Computed values

RaSrSb in I4/mmm, no. 139 was studied in GGA-PBEsol, where its atomic volume equals 41 A^3/atom.

Nb<sub>3</sub>Ru<sub>5</sub> in Cmmm, no. 65 was studied in GGA-PBE, where its atomic volume equals 15 A^3/atom.

W<sub>2</sub>TcAlSi<sub>5</sub> in I4mm, no. 107 was studied in r²SCAN, where its atomic volume equals 13 A^3/atom.

Within HSE, RaPoO<sub>3</sub> in R3c, no. 161 is found to have an atomic volume of 18 A^3/atom.

Within r²SCAN+rVV10, Ta<sub>5</sub>O<sub>11</sub> in P-4m2, no. 115 is found to have an atomic volume of 13 A^3/atom.

Within r²SCAN, AlTi2O5 in Cmcm is found to have an atomic volume of 11 A^3/atom.

Within vdW-DF-cx, AuBr in P42/ncm is found to have an atomic volume of 27 A^3/atom. Experiment gives it a volume of 28.02 Å³/atom (diffraction).

Within r²SCAN, Ca<sub>2</sub>MnZnSb<sub>2</sub>F<sub>2</sub> in R3m, no. 160 is found to have an atomic volume of 22 A^3/atom.

KVOF<sub>4</sub> in P2<sub>1</sub>/c, no. 14 was studied in r²SCAN+rVV10, where its atomic volume equals 14 A^3/atom. Experimentally, KVOF4 (P21/c) has a volume of 14.67 Å³/atom (diffraction).

Within r²SCAN+U, CuNiMn<sub>2</sub>O<sub>6</sub> in R3, no. 146 is found to have an atomic volume of 10 A^3/atom.

Li<sub>2</sub>PtP in F-43m, no. 216 was studied in GGA-PBEsol, where its atomic volume equals 12 A^3/atom.

K3GeF7 in P4/mbm was studied in r²SCAN, where its atomic volume equals 15 A^3/atom.

NaSb<sub>7</sub>Te<sub>2</sub> in R-3m, no. 166 was studied in r²SCAN+rVV10, where its atomic volume equals 30 A^3/atom.

Within r²SCAN, Cs<sub>2</sub>PoSeS in Cc, no. 9 is found to have an atomic volume of 39 A^3/atom.

Within GGA-PBEsol, NiPdBe2 in P4/mmm is found to have an atomic volume of 10 A^3/atom.

barium pernitride (BaN<sub>2</sub>) in P3<sub>1</sub>21, no. 152 was studied in r²SCAN, where its atomic volume equals 19 A^3/atom. Measurements on BaN2 (C2/c) find a volume of 18.37 Å³/atom (295 K, diffraction).

Within r²SCAN, Ca<sub>2</sub>AlSi<sub>3</sub> in Fmmm, no. 69 is found to have an atomic volume of 21 A^3/atom.

Within HSE, monoclinic perovskite bismuth scandate is found to have an atomic volume of 14 A^3/atom. As measured, BiScO3 (C2) has a volume of 13.73 Å³/atom (diffraction).

CuCrO2 in P63/mmc was studied in r²SCAN+U, where its atomic volume equals 11 A^3/atom. Experiment gives it a volume of 10.92 Å³/atom (diffraction).

Rb<sub>4</sub>InP<sub>2</sub>I in R-3m, no. 166 was studied in r²SCAN+rVV10, where its atomic volume equals 41 A^3/atom.

Ba3K2RbP3 in Amm2, orthorhombic was studied in r²SCAN+rVV10, where its atomic volume equals 33 A^3/atom.

Within r²SCAN, In<sub>3</sub>SiTe<sub>2</sub> in P-3m1, no. 164 is found to have an atomic volume of 27 A^3/atom.

β-yttrium disilicate was studied in r²SCAN, where its atomic volume equals 13 A^3/atom. When Y2Si2O7 (C2/m) is measured, the volume is 12.91 Å³/atom (100 K, diffraction).

Within r²SCAN+rVV10, tellurantimony (antimony telluride) is found to have an atomic volume of 33 A^3/atom. When it is measured, the volume is 31.97 Å³/atom (302 K, diffraction).